hybrid DFT (HSE06) predicts that hexagonal SnZrTiC (P6$_{3}$mc) (at the lattice parameters of ScZrSnC) has a density of states within about 0.2 eV of the Fermi energy of 0.392 states/eV per atom.

DFT-PBEsol gives NiPt (R-3m) (+1.5% biaxial strain in the (10-10) plane) a density of states within about 0.2 eV of the Fermi energy of 1.500 states/eV per atom, an average v$_{F}$ of 3.305 10⁵ m/s, a spin polarization P close to the Fermi level of -65.98 %, a largest local magnetic moment (spin contribution) of 0.779 Bohr magnetons, a ΔE vs. the undeformed cell of 7.428 meV atom⁻¹ and a mean in-plane normal stress in the tension-positive convention of 5.906 GPa. Measurements on unstrained Ni0.5Pt0.5 (alloy, Fm-3m) find an ordered moment of 0.28 μB (for Ni, magnetic diffuse neutron scattering).

SOGGA predicts that Hg2Ag3 (C2/m) (on the lattice of Au2Ag3) has a density of states within about 0.2 eV of the Fermi energy of 0.256 states/eV per atom.

rVV10 gives HfCo2Ag (P4/mmm) a density of states within about 0.2 eV of the Fermi energy of 0.729 states/eV per atom, an average v$_{F}$ of 2.091 10⁵ m/s, a spin polarization P close to the Fermi level of -85.67 % and a largest local magnetic moment (spin contribution) of 0.568 Bohr magnetons.

rev-vdW-DF2 gives tetragonal Cu$_{2}$BaAs$_{2}$ (P4/mmm) (at the lattice parameters of BaPd$_{2}$As$_{2}$) a density of states within about 0.2 eV of the Fermi energy of 0.401 states/eV per atom.

HSE03+SOC gives tetragonal ZnCuBa$_{4}$ (P4/mmm) a density of states within about 0.2 eV of the Fermi energy of 1.112 states/eV per atom.

revTPSS gives orthorhombic NaMgN (Ama2) a density of states within about 0.2 eV of the Fermi energy of 0.243 states/eV per atom.

hybrid DFT (HSE06) gives cubic Al$_{4}$NbZr (F-43m) ((001) biaxial strain, ε = +1%) a density of states within about 0.2 eV of the Fermi energy of 0.354 states/eV per atom, a ΔE vs. the undeformed cell of 3.077 meV atom⁻¹ and a mean in-plane normal stress in the tension-positive convention of 2.958 GPa.

optB86b-vdW predicts that orthorhombic AlGaNbTi (Pmmm) ((100) biaxial strain, ε = -1%) has a density of states within about 0.2 eV of the Fermi energy of 0.575 states/eV per atom, an average v$_{F}$ of 4.674 10⁵ m/s, a ΔE vs. the undeformed cell of 1.052 meV atom⁻¹ and a mean in-plane normal stress in the tension-positive convention of -1.068 GPa.

HSE12+SOC gives cubic Al$_{2}$Cd (Fm-3m) a density of states within about 0.2 eV of the Fermi energy of 0.271 states/eV per atom, an average v$_{F}$ of 12.51 10⁵ m/s, a Hill-averaged shear modulus G$_{H}$ of 8.06 GPa, a VRH Young's modulus of 23.10 GPa, an elastic constant C$_{11}$ of 59.52 GPa and an elastic constant C$_{12}$ of 56.82 GPa.

DFT (r2SCAN) gives tetragonal Cu$_{5}$AgPt$_{2}$ (P4/mmm) a density of states within about 0.2 eV of the Fermi energy of 0.375 states/eV per atom.

DFT (r2SCAN) gives TaPd2Ni (P4/mmm) (-3.6% biaxial strain in the (001) plane, other dimensions held) a density of states within about 0.2 eV of the Fermi energy of 1.155 states/eV per atom, an average v$_{F}$ of 2.196 10⁵ m/s, a spin polarization P close to the Fermi level of 44.64 %, a largest local magnetic moment (spin contribution) of 0.302 Bohr magnetons, a ΔE vs. the undeformed cell of 65.48 meV atom⁻¹ and a mean in-plane normal stress in the tension-positive convention of -22.40 GPa.

DFT (r2SCAN) gives orthorhombic chromium monoboride (shear strain of +1.5% between the [001] and [010] directions) a density of states within about 0.2 eV of the Fermi energy of 0.605 states/eV per atom, an average v$_{F}$ of 3.609 10⁵ m/s, a ΔE vs. the undeformed cell of 1.361 meV atom⁻¹ and a shear stress τ of 3.575 GPa.

DFT (r2SCAN) predicts that orthorhombic V$_{3}$HfCN$_{3}$ (Amm2) (at the lattice parameters of HfNb$_{3}$CN$_{3}$) has a density of states within about 0.2 eV of the Fermi energy of 0.381 states/eV per atom.

DFT-PBEsol gives VWCN (Pm) a density of states within about 0.2 eV of the Fermi energy of 0.135 states/eV per atom, a Hill-averaged shear modulus G$_{H}$ of 275.2 GPa, a VRH Young's modulus of 662.0 GPa, a Poisson's ratio (Hill) of 0.203, a polycrystalline P-wave velocity of 8.003 km s⁻¹ and a polycrystalline transverse sound velocity of 4.887 km s⁻¹.

rMS-RPBEl gives tetragonal Al$_{2}$AuNb (P4/mmm) ((100) biaxial strain, ε = +1%) a density of states within about 0.2 eV of the Fermi energy of 0.343 states/eV per atom, an average v$_{F}$ of 4.869 10⁵ m/s, a ΔE vs. the undeformed cell of 2.189 meV atom⁻¹ and a mean in-plane normal stress in the tension-positive convention of 2.230 GPa.

PBEsol+U gives ZrNiAl-type SnPdLa a density of states within about 0.2 eV of the Fermi energy of 0.297 states/eV per atom.

WC predicts that MnAl (Pm-3m) has a density of states within about 0.2 eV of the Fermi energy of 1.168 states/eV per atom, an average v$_{F}$ of 2.408 10⁵ m/s, a spin polarization P close to the Fermi level of -62.21 % and a largest local magnetic moment (spin contribution) of 1.975 Bohr magnetons. Experiment gives MnAl (τ, P4/mmm) an ordered moment of 1.94 μB (for Mn).

r2SCAN+rVV10 gives monoclinic ReMo$_{2}$SSe$_{5}$ (Cm) ((001) biaxial strain, ε = -1.6%) a density of states within about 0.2 eV of the Fermi energy of 0.436 states/eV per atom, a ΔE vs. the undeformed cell of 5.114 meV atom⁻¹ and a mean in-plane normal stress in the tension-positive convention of -2.626 GPa.

DFT (r2SCAN) gives tetragonal HgAu$_{2}$GeTe$_{4}$ (I-42m) (uniaxial strain ∥ [100]: +1%, transverse dimensions constant) a density of states within about 0.2 eV of the Fermi energy of 0.111 states/eV per atom, a ΔE vs. the undeformed cell of 0.639 meV atom⁻¹ and a uniaxial stress σ (positive in tension) of 0.628 GPa.

DFT-PBEsol predicts that Ag2Si (R-3m) has a density of states within about 0.2 eV of the Fermi energy of 0.237 states/eV per atom, a Hill-averaged shear modulus G$_{H}$ of 32.26 GPa, a VRH Young's modulus of 88.07 GPa, an elastic constant C$_{11}$ of 162.0 GPa, an elastic constant C$_{12}$ of 95.28 GPa and an elastic constant C$_{13}$ of 72.00 GPa.

r2SCAN+D3(BJ) gives trigonal TiHf$_{2}$Te$_{6}$ (P-3m1) ((0001) biaxial strain, ε = +1%) a density of states within about 0.2 eV of the Fermi energy of 0.280 states/eV per atom, a ΔE vs. the undeformed cell of 1.868 meV atom⁻¹ and a mean in-plane normal stress in the tension-positive convention of 0.930 GPa.

DFT (LDA) gives orthorhombic FeMnB$_{2}$ (Imm2) a density of states within about 0.2 eV of the Fermi energy of 0.684 states/eV per atom and an average v$_{F}$ of 2.603 10⁵ m/s.

BEEF-vdW gives monoclinic PtBaSb$_{2}$ (P2/m) a density of states within about 0.2 eV of the Fermi energy of 0.155 states/eV per atom and an average v$_{F}$ of 5.607 10⁵ m/s.

hybrid DFT (HSE06) predicts that La2GaTe (P4/mmm) has a density of states within about 0.2 eV of the Fermi energy of 0.719 states/eV per atom, an average v$_{F}$ of 3.529 10⁵ m/s, an elastic constant C$_{11}$ of 69.10 GPa, an elastic constant C$_{12}$ of 76.79 GPa, an elastic constant C$_{13}$ of 13.87 GPa and an elastic constant C$_{33}$ of 133.8 GPa.

DFT (r2SCAN) predicts that orthorhombic SnAl$_{2}$Sr$_{3}$Ge (Imm2) has a density of states within about 0.2 eV of the Fermi energy of 0.271 states/eV per atom.

MS2 predicts that cubic NiAuSb (F-43m) has a density of states within about 0.2 eV of the Fermi energy of 0.503 states/eV per atom and an average v$_{F}$ of 7.992 10⁵ m/s.

vdW-DF gives BaIr2BP (I4mm) a density of states within about 0.2 eV of the Fermi energy of 0.274 states/eV per atom.

DFT (r2SCAN) predicts that monoclinic AgMgSe$_{2}$O$_{6}$ (C2/m) (under uniaxial strain of -1.2% in the [100] direction) has a density of states within about 0.2 eV of the Fermi energy of 0.251 states/eV per atom, a ΔE vs. the undeformed cell of 0.220 meV atom⁻¹ and a uniaxial stress σ (positive in tension) of -0.371 GPa.

WC gives ZrPt2Se6 (P-3m1) (at 8 GPa) a density of states within about 0.2 eV of the Fermi energy of 0.178 states/eV per atom.

DFT-PBEsol predicts that orthorhombic CuNb$_{4}$ (Fmmm) has a density of states within about 0.2 eV of the Fermi energy of 0.892 states/eV per atom, a Hill-averaged shear modulus G$_{H}$ of 51.64 GPa, a VRH Young's modulus of 141.3 GPa, a Poisson's ratio (Hill) of 0.368, a polycrystalline P-wave velocity of 5.294 km s⁻¹ and a polycrystalline transverse sound velocity of 2.419 km s⁻¹.

hybrid DFT (HSE06) predicts that orthorhombic AlZn$_{2}$Ag$_{3}$ (Cmmm) has a density of states within about 0.2 eV of the Fermi energy of 0.166 states/eV per atom.